Calculated properties

Formula & Space group & System & Theory & Remark & Result & expt. \\
\hline
CsTlCu2Br4 & I222 & - & HSE06 & doubtful: it relaxed to a cell whose proportions differ from the given one's by over 8% & volume 37.6 Å^3/atom & - \\
alpha-hexacelsian (BaAl2Si2O8) & - & - & PBEsol & - & calculated lowest direct bandgap 5.099 eV & - \\
Mg3BN3 & P63/m & at p = 9 GPa & r2SCAN & - & lattice parameter a 5.936 angstrom; c 4.357 angstrom; calculated density 3.141 g/cm³; average nearest-neighbour interatomic distance 1.720 angstrom; minimum distance from N to its nearest neighbors 1.489 angstrom; distance from N to its farthest first-shell neighbor 1.489 angstrom & Mg3BN3 (tetragonal, high-pressure phase): density 2.75 g/cm³ \\
Nb3W5 & Im-3m & - & r2SCAN & - & electronic density of states near the Fermi level (within about 0.2 eV) 0.446 states/eV per atom; G_H 102.1 GPa; Hill-averaged Young's modulus 271.3 GPa; elastic modulus C11 435.0 GPa; elastic modulus C12 176.8 GPa; elastic modulus C44 87.28 GPa & - \\
BeZn3S4 & P-43m & - & HSE06 & - & calculated E_gap 4.04 eV & - \\
Ca4Al3GaAs4O4 & P1 & - & MACE-MPA-0 (machine-learned potential) & - & bulk modulus B 64 GPa & - \\
Ti2WAl5 & Pmm2 & - & MACE-MPA-0 (machine-learned potential) & - & G_H 64.48 GPa; Hill-averaged Young's modulus 168.5 GPa; ν_H 0.306; longitudinal sound velocity v_l (polycrystalline) 6.465 km s⁻¹; isotropic aggregate V_S 3.417 km s⁻¹; Debye temperature from elastic constants 455.3 K & - \\
HfSn2S4Se2 & Cm & (001)-plane biaxial strain: -1.2% & r2SCAN+D3(BJ) & without LO-TO splitting & top zone-centre optical mode 337 cm-1 & - \\
In2GaAlP3Sb & Cm & (001)-plane biaxial strain: -2% & HSE06 & - & calculated E_gap 0.85 eV & - \\
FeZn2 & Cmcm & - & rMS-RPBEl & - & net magnetization 0.81 Bohr magnetons per atom & - \\
Ti6PdPb & Pm-3 & - & vdW-DF & doubtful: it includes the strain energy of another functional's geometry & formation energy per atom -0.13 eV per atom & - \\
CdCo3O4 & P-4m2 & - & r2SCAN & not the ground state & volume 12.7 Å^3/atom & - \\
TaNb3AsP3 & Pmm2 & - & r2SCAN & - & volume 16.3 Å^3/atom & - \\
2H-ScCuO2 & P63/mmc & -2% strain applied along the [1-100] axis & rigid-ion Morse (force field) & - & strain energy 3.195 meV/atom; uniaxial stress σ (positive in tension) -4.021 GPa & - \\
Ta4Pd5Pt & Cmmm & - & PBEsol & - & volume 15.6 Å^3/atom & - \\
Cu3AuSn4Sb4 & P-43m & - & LDA (VWN) & - & calculated E_gap 0.00 eV & - \\
Mg2Cd2Hg2TeS5 & C2 & +3% [010] uniaxial strain, lateral dimensions fixed & HSE06 & - & average nearest-neighbour interatomic distance 2.556 angstrom; minimum distance from Cd to its nearest neighbors 2.555 angstrom; distance from Cd to its farthest first-shell neighbor 2.602 angstrom & - \\
MgZn4S3Te2 & Imm2 & -1% uniaxial strain along [100] & PET-OMat-S (machine-learned potential) & - & volume 24.3 Å^3/atom & - \\
Sc2AlIn3Se6 & Cm & - & HSE06 & doubtful: the cells may differ in a second way, such as a distortion that only some of them made, so their differences needn't come from the stated change & calculated E_gap 1.34 eV & - \\
Ba2ZnTeO6 & Fm-3m & - & BLYP & - & calculated E_gap 0.79 eV & Ba2ZnTeO6 (12-layer polytype, R-3m): band gap 3.52 eV (powder, UV-visible absorption) \\
K2TlGaSe6 & Cm & - & HSE06 & - & formation energy per atom -0.52 eV per atom & - \\
Mo3Al & Immm & - & SG4 & - & volume 15.1 Å^3/atom & - \\
BaAs2 & P21/m & in the CaAs2 lattice & HSE06 & - & electronic density of states near the Fermi level (within about 0.2 eV) 0.071 states/eV per atom & - \\
RbGeP & R3m & - & PET-OMAD-S (machine-learned potential) & - & elastic modulus C44 21.70 GPa; ν_H 0.233; longitudinal sound velocity v_l (polycrystalline) 4.082 km s⁻¹; isotropic aggregate V_S 2.410 km s⁻¹; Debye temperature from elastic constants 267.2 K & - \\